formula; symmetry; case; experimental value; method; remark; result
WNbZr; Imma; -; -; BEEF-vdW; -; density of states within about 0.4 eV of the Fermi level 1.145 states/eV per atom
CuCdOS; P4/nmm; -; -; SevenNet-0 (machine-learned potential); -; volume 15.9 Å³/atom
Au2Nb; P6/mmm; at p = 8 GPa; Au2Nb (P6/mmm) at ambient pressure: volume 16.89 Å³/atom (diffraction); LAK; -; volume 17.3 Å³/atom
HfZnS3; R-3c; -; -; r2SCAN; -; static permittivity 34.2
AlGaBeSe4; I-4; ε_biax = +1.6% in the (001) plane, all other strains zero; -; PBEsol; -; "energy relative to the unstrained cell 3.774 meV/atom; mean in-plane stress, positive in tension 1.663 GPa"
KNa2P; Fm-3m; -; -; PET-OMat-S+D3(BJ) (machine-learned potential); -; bulk modulus 26 GPa
Li2CuPS4; I-4; -; -; PBEsol; -; bulk modulus 48 GPa
ZnPtAgSc; F-43m; constrained to the ScRhPtZn lattice; -; LAK; -; "density of states within about 0.2 eV of the Fermi level 0.466 states/eV per atom; mean Fermi velocity 6.760 10⁵ m/s"
Zn2MgCaBa2Se6; C2/m; -; -; PBEsol; -; static permittivity 13.7
GaHfSc2C; P4/mmm; -; -; HSE06; -; lowest optical phonon at the zone centre (negative if imaginary) 121.5 cm⁻¹
ordered Hg0.2Zn0.8Se0.4Te0.6; R3m; uniaxial [11-20] strain of -1.2%; -; r2SCAN; -; computed band gap 0.15 eV
Sn2Ge2RuP4; P1; -; -; HSE06; -; "density 5.637 g/cm³; mean distance to the nearest neighbour 2.410 Å; lattice constant a 5.196 Å; lattice constant b 6.004 Å; lattice constant c 6.498 Å; mean distance from Ge to its 4 nearest neighbours 2.437 Å"
BiCa2Sb2; Immm; (100)-plane biaxial strain: +2.4%; -; HSE06; -; computed band gap 0.00 eV
ScAlCl6; C2; -; -; vdW-DF-cx; -; energy of formation -2.00 eV/atom
MnTa3; P4/mmm; -; -; PBEsol+SOC; -; density of states within about 0.2 eV of the Fermi level 0.992 states/eV per atom
TaNbN2; Pmma; -; -; PBEsol+DMFT; -; "largest lasting moment of a d shell in the paramagnet 0.000 μB; largest instantaneous moment of a d shell 1.566 μB; mass enhancement of the quasiparticles 1.038"
Zn3Al; R-3m; (0001)-plane biaxial strain: -1.5%; -; HSE06; doubtful: it relaxed to a cell whose proportions differ from the given one's by over 8%; "density of states within about 0.2 eV of the Fermi level 0.249 states/eV per atom; mean Fermi velocity 15.16 10⁵ m/s; energy relative to the unstrained cell 2.445 meV/atom; mean in-plane stress, positive in tension 0.384 GPa"
InLu3C6N12; R3; -; -; PBEsol; -; "shear modulus (Hill average) 26.69 GPa; Young's modulus (Hill average) 72.30 GPa; highest zone-centre vibration of the computed cell 2238 cm⁻¹; energy of mixing from Lu2C3N6 and In2C3N6 in the R-3c structure 5.199 meV/atom; Poisson's ratio (Hill average) 0.354; longitudinal speed of sound in a polycrystal 5.143 km/s"
CuAl3; Pm-3n; -; -; HSE06; -; density of states within about 0.2 eV of the Fermi level 0.297 states/eV per atom
Nb2BP; P63/mmc; -; -; r2SCAN; -; energy of formation -0.94 eV/atom
ordered Mg0.5Cd0.25Zn0.25S; I-42m; -; -; PBEsol; -; mean electron mass 0.20 m_e
HgAuCsTe2; Cmme; -; -; vdW-DF-cx; -; volume 35.2 Å³/atom
Al3CuPtRu; Amm2; -; -; HSE06; -; lowest optical phonon at the zone centre (negative if imaginary) 69.17 cm⁻¹
RhMnFe2La2Si4; C222; -; -; PET-OMat-S (machine-learned potential); -; "transverse speed of sound in a polycrystal 3.181 km/s; elastic Debye temperature 410.6 K"
Pb3CdSe2Te2; R3m; -; -; PBEsol; -; "lattice constant a 4.359 Å; lattice constant c 42.51 Å; density 8.170 g/cm³; mean distance to the nearest neighbour 3.024 Å"
TlAgTe; Cmcm; -; -; WC; doubtful: the gap is so narrow that the bands may be inverted; mean electron mass 0.08 m_e
ordered Cd0.6Zn0.4Se0.4Te0.6; Imm2; (010)-plane biaxial strain: +1%; -; HSE06; -; volume 30.4 Å³/atom
CGe9Si2; P3m1; -; -; r2SCAN; -; energy of formation 0.25 eV/atom
LaMgAg; I4/mmm; -; -; PBEsol+SOC; -; computed band gap 0.00 eV
2H delafossite AlCuO2; -; (11-20)-plane biaxial strain: -1.2%; unstrained AlCuO2 (delafossite 3R, R-3m): highest zone-centre phonon 773 cm⁻¹ (powder, 300 K, Raman spectroscopy); r2SCAN+D3(BJ)-ATM; without LO-TO splitting; top optical phonon 887 cm-1
Ga3PSb2; Imm2; -; -; LDA; -; computed band gap 0.00 eV
WO3; Pbcn; uniaxial [100] strain of +0.5%; unstrained WO3 (monoclinic, P21/c): band gap 2.8 eV; PBEsol; -; computed band gap 1.42 eV